Computed values

PBEsol gives Cd2P3I [C2/c, No. 15] a length of lattice vector a of 8.216 Å, a b-axis lattice constant of 9.260 Å, a length of lattice vector c of 7.477 Å, a volumetric mass density of 5.267 g/cc, an average nearest-neighbor distance of 2.452 Å and an angle β between the conventional lattice vectors a and c of 99.66 degrees. Experiment gives it a = 8.243, b = 9.334, c = 7.516 Å (on the paper's own axes).
PBE+D3(BJ) gives As on the Te site (site 1 of 8) in ordered Mo0.25W0.75Te2 [Pm, No. 6] (6.25% As-doped) a length of lattice vector a of 6.283 Å, a b-axis lattice constant of 3.478 Å, a length of lattice vector c of 13.30 Å, an average distance from the dopant site to its 3 nearest neighbors of 2.622 Å and an atomic volume change ΔΩ/Ω0 of -1.583 %.
PBE predicts that MoGeSi [I4mm, No. 107] has a length of lattice vector a of 3.275 Å and a length of lattice vector c of 8.081 Å.
LDA predicts that Fe on the Cu site in θ-CuGa2 [P4/mmm, No. 123] (1 of 8 replaced) has a length of lattice vector a of 2.767 Å, a length of lattice vector c of 5.695 Å, an average distance from the dopant site to its 12 nearest neighbors of 2.573 Å and an atomic volume change ΔΩ/Ω0 of -1.034 %.
PBEsol gives anti-CdI2-type Ta2C a length of lattice vector a of 3.098 Å, a length of lattice vector c of 4.924 Å, a volumetric mass density of 15.17 g/cc, an average nearest-neighbor distance of 2.180 Å and a shortest interatomic distance of 2.180 Å. Experiment gives it a = 3.091 Å (α, hexagonal) and a density of 15.1 g/cm³ (298 K).
PBEsol predicts that TiWRuCu [P4mm] has a length of lattice vector a of 3.112 Å, a length of lattice vector c of 5.768 Å, a volumetric mass density of 11.78 g/cc, an average nearest-neighbor distance of 2.584 Å and a shortest interatomic distance of 2.565 Å.
r²SCAN gives O on the H site in fluorite-type ScH2 [Fm-3m, No. 225] (12.5% O-doped) a length of lattice vector a of 4.848 Å, an average distance from the dopant site to its 4 nearest neighbors of 2.057 Å and an atomic volume change ΔΩ/Ω0 of 4.871 %.
r²SCAN predicts that ordered Hf0.75Ti0.25N [Pmmm, No. 47] has a length of lattice vector a of 3.159 Å, a b-axis lattice constant of 4.454 Å and a length of lattice vector c of 6.303 Å.
PBEsol gives a sheet of TaS2 a length of lattice vector a of 3.298 Å and a geometric thickness (center to center of the outermost atoms) of 3.118 Å.
PBEsol gives B substituting for Ge in Ge3N4 [I-43d] (1 in 12) a length of lattice vector a of 6.722 Å, an average distance from the dopant site to its 4 nearest neighbors of 1.597 Å and an atomic volume change ΔΩ/Ω0 of -3.715 %.
rVV10 gives ordered SnW0.5Mo0.5S4 [Pmm2, No. 25] a length of lattice vector a of 3.433 Å, a b-axis lattice constant of 11.75 Å and a length of lattice vector c of 6.461 Å.
PBE gives Al on the Fe site (3-fold site) in ScBiFe2O6 [R3, No. 146] (1 of 8 replaced) a length of lattice vector a of 5.399 Å, a length of lattice vector c of 14.04 Å, an average distance from the dopant site to its 3 nearest neighbors of 1.872 Å and an atomic volume change ΔΩ/Ω0 of -0.906 %.
PBE gives ZrSiC2 [Pmc21, No. 26] a length of lattice vector a of 3.362 Å, a b-axis lattice constant of 6.252 Å, a length of lattice vector c of 4.968 Å, a volumetric mass density of 4.559 g/cc, an average nearest-neighbor distance of 1.962 Å and a shortest interatomic distance of 1.868 Å.
r²SCAN gives Cd on the Pb site in La5Pb3 [P63/mcm, No. 193] (8.33% Cd-doped) a length of lattice vector a of 9.576 Å, a length of lattice vector c of 7.148 Å, an average distance from the dopant site to its 11 nearest neighbors of 3.604 Å and an atomic volume change ΔΩ/Ω0 of -0.206 %.
r²SCAN gives Bi on the Zr site in perovskite BaZrS3 (12.5% Bi-doped) a length of lattice vector a of 7.175 Å, a b-axis lattice constant of 10.07 Å, a length of lattice vector c of 7.065 Å, an average distance from the dopant site to its 6 nearest neighbors of 2.683 Å and an atomic volume change ΔΩ/Ω0 of 1.456 %.
PBEsol gives hcp Ti a length of lattice vector a of 2.895 Å and a length of lattice vector c of 4.582 Å. Measurements on it find a = 2.95, c = 4.7 Å (hcp (A3)).
PBEsol predicts that S on the P site in In3NPAs [P3m1, No. 156] (1 of 4 replaced) has a length of lattice vector a of 3.989 Å, a length of lattice vector c of 9.940 Å, an average distance from the dopant site to its 4 nearest neighbors of 2.595 Å and an atomic volume change ΔΩ/Ω0 of 0.371 %.
PBEsol gives Sr substituting for La in La [I4/mmm] (1 in 36) a length of lattice vector a of 3.635 Å, a length of lattice vector c of 5.151 Å, an average distance from the dopant site to its 12 nearest neighbors of 3.774 Å and an atomic volume change ΔΩ/Ω0 of 0.843 %.
LDA predicts that P substituting for C in TiMo3C2N2 [P-3m1] (12.5% P) has a length of lattice vector a of 2.875 Å, a length of lattice vector c of 11.18 Å, an average distance from the dopant site to its 6 nearest neighbors of 2.285 Å and an atomic volume change ΔΩ/Ω0 of 2.597 %.
rev-vdW-DF2 gives Sc on the W site in WTiSe4 [P-6m2, No. 187] (1 of 4 replaced) a length of lattice vector a of 3.441 Å, a length of lattice vector c of 12.74 Å, an average distance from the dopant site to its 6 nearest neighbors of 2.648 Å and an atomic volume change ΔΩ/Ω0 of 2.227 %.
PBEsol gives O on the N site (site 3 of 3) in GaAl5N3P3 [Cm, No. 8] (1 of 9 replaced) a length of lattice vector a of 12.54 Å, a b-axis lattice constant of 3.489 Å, a length of lattice vector c of 8.533 Å, an average distance from the dopant site to its 4 nearest neighbors of 2.037 Å and an atomic volume change ΔΩ/Ω0 of 0.518 %.
PBEsol gives Ru on the Co site in CoNiSi4 [R-3m, No. 166] (1 of 4 replaced) a length of lattice vector a of 3.803 Å, a length of lattice vector c of 18.64 Å, an average distance from the dopant site to its 8 nearest neighbors of 2.384 Å and an atomic volume change ΔΩ/Ω0 of 2.533 %.
PBE predicts that SnGeO4 [P-421m] has a length of lattice vector a of 4.660 Å, a length of lattice vector c of 6.163 Å, a volumetric mass density of 6.337 g/cc, an average nearest-neighbor distance of 1.946 Å and a shortest interatomic distance of 1.922 Å.
r²SCAN gives TiP-type ZrAs [P63/mmc, No. 194] a length of lattice vector a of 3.831 Å and a length of lattice vector c of 12.90 Å. Measurements on it find a = 3.8, c = 12.87 Å (hexagonal).
PBEsol gives In substituting for Sn in Heusler Ni2MnSn [Fm-3m] (25% In) a length of lattice vector a of 5.963 Å, an average distance from the dopant site to its 8 nearest neighbors of 2.599 Å and an atomic volume change ΔΩ/Ω0 of 0.050 %.
PBE+D3(BJ) predicts that Nb on the Ta site in TaMoS4 [P-6m2, No. 187] (1 of 4 replaced) has a length of lattice vector a of 3.227 Å, a length of lattice vector c of 11.99 Å, an average distance from the dopant site to its 6 nearest neighbors of 2.453 Å and an atomic volume change ΔΩ/Ω0 of -0.135 %.
PBE gives Ti2InC MAX phase a length of lattice vector a of 3.145 Å and a length of lattice vector c of 14.21 Å. Measurements on it find a = 3.13, c = 14.06 Å (MAX phase).
PBE+D3(BJ) predicts that Cu2Sb2Se5 [P-3m1] has a length of lattice vector a of 3.827 Å, a length of lattice vector c of 15.12 Å, a volumetric mass density of 6.624 g/cc, an average nearest-neighbor distance of 2.664 Å and a mean interlayer spacing ⟨d⟩ of 15.12 Å.
PBEsol predicts that ZnSiN2 [R3m, No. 160] has a length of lattice vector a of 3.058 Å, a length of lattice vector c of 15.49 Å, a volumetric mass density of 4.822 g/cc, an average nearest-neighbor distance of 1.779 Å and a shortest interatomic distance of 1.654 Å.
PBE gives ordered Hf0.5Zr0.5As [P-6m2, No. 187] a length of lattice vector a of 3.818 Å and a length of lattice vector c of 12.86 Å.
PBEsol gives Fe on the Zn site (site 4 of 4) in MgZn2O3 [P3m1, No. 156] (25% Fe-doped) a length of lattice vector a of 3.237 Å, a length of lattice vector c of 15.71 Å, an average distance from the dopant site to its 4 nearest neighbors of 1.985 Å and an atomic volume change ΔΩ/Ω0 of 0.131 %.
PBEsol predicts that Sn on the Ir site in rutile IrO2 (1 of 8 replaced) has a length of lattice vector a of 4.519 Å, a length of lattice vector c of 3.178 Å, an average distance from the dopant site to its 6 nearest neighbors of 2.042 Å and an atomic volume change ΔΩ/Ω0 of 1.947 %.